Computed values

PBE0@PBE gives WMoTe4 [P-6m2] (-0.75% biaxial strain in the (0001) plane) a calculated smallest direct gap of 2.098 eV. DFT (PBE) gives 4H-silicon carbide [No. 186] a calculated band gap of 2.2 eV. As measured, it has a band gap of 3.25 eV (4H, 300 K). PET-OMat-S (machine-learned potential) gives CsYTi2O6 [No. 123] a volume of 12 Å³/atom. MACE-MPA-0 (machine-learned potential) predicts that TiOsSb [No. 157] has a formation energy of -0.2 eV/atom. DFT (PBEsol) gives PtNiGe2 [No. 11] a formation energy of -0.4 eV/atom. DFT (PBE) predicts that Tb3Cr11C4 [No. 65] has a lattice constant a of 5.248 Å, a lattice constant b of 8.852 Å and a lattice constant c of 9.790 Å. SevenNet-l3i5 (machine-learned potential) predicts that rocksalt zirconium mononitride [No. 225] (under uniaxial strain of -2.4% in the [001] direction, other dimensions fixed) has an energy relative to the unstrained cell of 11.38 meV/atom and a uniaxial stress, positive in tension of -12.99 GPa. DFT-LDA predicts that rutile hafnia [No. 136] has a hole mass (harmonic mean over directions) of 1.895 m_e. DFT (PBEsol) gives wadsleyite (Mg2SiO4) [Imma] (+1% uniaxial strain along [001], other dimensions held) a mean electron effective mass of 0.39 m_e. AM05 gives cubic perovskite SrNbO3 [No. 221] (biaxially strained by +2.4% in the (001) plane, cell otherwise fixed) (remark: doubtful: the k-mesh, or the interpolation on it, may be too coarse) a density of states at the Fermi level of 0.267 states/eV per atom. DFT (PBEsol) gives an atomically thin sheet of CdSn3O4 (uniaxial strain of +1% in the sheet plane, transverse to the shortest primitive vector) a calculated band gap of 1.8 eV. DFT-LDA gives Ge2AsScO5 [No. 156] (keeping the Ge2SbScO5 lattice) a calculated band gap of 0.0 eV. PBE+D3 predicts that silicon dioxide [No. 9] (under uniaxial strain of -4.5% in the [100] direction, other dimensions fixed) (remark: doubtful) has a hole mass (harmonic mean over directions) of 3.284 m_e. PET-OMAD-S (machine-learned potential) gives ordered Ga0.5Al0.5P [No. 160] ((0001) in-plane biaxial strain of +2.4%) a volume of 21 Å³/atom. DFT (PBE) predicts that Sr2ZrTiO6 [No. 225] has a volume of 13 Å³/atom. PBE+D3(BJ) gives InGaSSe [No. 187] ((0001) in-plane biaxial strain of +0.75%) a lattice constant a of 3.837 Å, a lattice constant c of 16.02 Å, a density of 4.806 g/cm³, a mean distance to the nearest neighbour of 2.516 Å, a shortest distance from In to its first shell of neighbours of 2.616 Å and a longest distance from In to its first shell of neighbours of 2.780 Å. DFT (PBEsol) predicts that tetragonal SRO [No. 140] ((001) in-plane biaxial strain of +1%) has a net magnetic moment of 0.3 μB/atom. In the lab, unstrained SrRuO3 (orthorhombic perovskite, Pnma) shows a saturation moment per atom of 0.28 μB. DFT (PBEsol) gives a sheet of PbTiBr6 an electron affinity of 5.2 eV. DFT (r2SCAN) predicts that an atomically thin sheet of ScInSe3 has an ionization energy of 6.6 eV. DFT (PBE) predicts that B2 ZrPt has a volume of 19 Å³/atom. In experiments on ZrPt (Pm-3m), the volume is 18.13 Å³/atom (diffraction). PW91 predicts that Mn2SSe [P3m1] (remark: not the ground state) has a net magnetic moment of 2.5 μB/atom. DFT (PBE) predicts that AlTaO4 [I41md] (-1.5% biaxial strain in the (001) plane) has a volume of 10 Å³/atom. Experimentally, unstrained AlTaO4 (C2/m) has a volume of 11.73 Å³/atom (diffraction). DFT (PBE) predicts that CuCo3 [No. 187] has a volume of 11 Å³/atom. DFT (PBEsol) gives Nb2GeO6 [No. 164] a volume of 11 Å³/atom. DFT (PBEsol) gives Ag8O3S [No. 111] (remark: without LO-TO splitting) a highest zone-center phonon frequency of 562 cm-1. DFT (PBEsol) gives thallium bismuth selenide [No. 166] ((0001) in-plane biaxial strain of +2%) (remark: without LO-TO splitting) a highest zone-center phonon frequency of 140 cm-1. WC gives ordered GaTe0.5S0.5 [No. 166] (remark: doubtful: it includes the strain energy of another functional's geometry) a formation energy of -0.3 eV/atom. DFT (PBEsol) gives Ba2SrTi3O9 [No. 65] ((001) in-plane biaxial strain of -3%) an energy relative to the unstrained cell of 28.08 meV/atom and a mean in-plane stress, positive in tension of -12.80 GPa. DFT (PBEsol) gives Sc3Ga5BAl3N12 [No. 157] ((10-10) in-plane biaxial strain of -2%) a volume of 11 Å³/atom. vdW-DF-C09 gives ordered Ga0.5Al0.5Sb [No. 160] an elastic Debye temperature of 265.2 K. DFT (PBE) predicts that wurtzite aluminum antimonide has a density of 4.098 g/cm³, a mean distance to the nearest neighbour of 2.692 Å, a lattice constant a of 4.389 Å, a lattice constant c of 7.227 Å and a mean distance from the Sb site to its 4 nearest neighbours of 2.695 Å. Experimentally, AlSb (zincblende, F-43m) has a density of 4.279 g/cm³. DFT (PBE) predicts that VMo3P4 [Pmm2] (+2% uniaxial strain along [001]) has a volume of 14 Å³/atom.